Computed values

When Ca2Ni2O5 (space group P4/mmm, #123) (+3.6% biaxial strain in the (110) plane) is calculated with PBEsol+DMFT, the largest screened d-shell local moment in the paramagnetic phase is 0.563 μB and the largest instantaneous d-shell magnetic moment is 1.368 μB.
When CoNiCu (space group P4/nmm, #129) is calculated with PBEsol+DMFT, the theoretical band gap is 0.00 eV.
Measurements on unstrained V3B2 (P4/mbm) find a volume of 10.02 Å³/atom (diffraction). When V3B2 (space group P4/mbm, #127) (+1.6% biaxial strain in the (001) plane) is calculated with vdW-DF3-opt2, the average volume per atom is 9.9 Å^3/atom.
When Rb3CoH6 (space group Fm-3m, #225) is calculated with r2SCAN, the average volume per atom is 15.3 Å^3/atom.
When InNi3Sn3 (space group Cm, #8) is calculated with r2SCAN, the average volume per atom is 17.7 Å^3/atom.
When Cs2LiRhF6 (space group P-3m1, #164) is calculated with PBEsol, the average volume per atom is 16.9 Å^3/atom.
We ran HSE06 on PbSn2MgTe4 (space group Pmm2, #25) and found that its theoretical minimum direct energy gap is 0.574 eV.
When Sc3As2Te (space group P-3m1, #164) is calculated with r2SCAN, the average volume per atom is 22.2 Å^3/atom.
When CrCo3 (space group Pm-3m, #221) is calculated with PBEsol, the C44 is 216.9 GPa, the Poisson's ratio (Hill) is 0.254, the longitudinal wave velocity of the polycrystalline aggregate is 7.468 km s⁻¹, the polycrystalline transverse sound velocity is 4.290 km s⁻¹ and the Debye temperature derived from elastic moduli is 656.4 K.
We ran PET-OMat-S (machine-learned potential) on CaRuSi3 (space group Cmmm, #65) and found that its bulk modulus B0 is 94 GPa.
When Co2Pt (space group P-3m1) is calculated with LDA, the magnetization M is 1.20 μB/atom.
We ran r2SCAN on In3Ga2As3Sb2 (space group Imm2) (-1.5% uniaxial strain along [010]) and found that its theoretical band gap is 0.00 eV.